Calculated properties

r2SCAN gives Cs2NbO6Ta in C2/m a volume of 17.8 Å^3/atom. PBE gives EuPb in P4/mmm a volume of 31.8 Å^3/atom. In the lab, it shows a volume of 31.31 Å³/atom (diffraction). r2SCAN+rVV10 predicts that Cl6Cs2FeMn in C2/m has a volume of 26.1 Å^3/atom. PBE predicts that Mn5Rh7Te2 in R-3m has a volume of 15.1 Å^3/atom. r2SCAN gives V4C2N in C2/c a volume of 9.9 Å^3/atom. r2SCAN predicts that Ni4Si2Ta in P42/mnm has a volume of 11.9 Å^3/atom. r2SCAN gives CoFe3Se4 in P-42m a volume of 22.1 Å^3/atom. HSEsol gives Al5K4NaTe10 in I4/m a volume of 30.6 Å^3/atom. r2SCAN predicts that InLiPb2 in P2/m has a volume of 26.8 Å^3/atom. r2SCAN gives Li2NaO2Rb in P4/nmm a volume of 13.1 Å^3/atom. r2SCAN+D4 gives AsClF8 in C2/c a volume of 14.3 Å^3/atom. r2SCAN gives rubidium magnesium iodide in Pm-3m a volume of 39.7 Å^3/atom.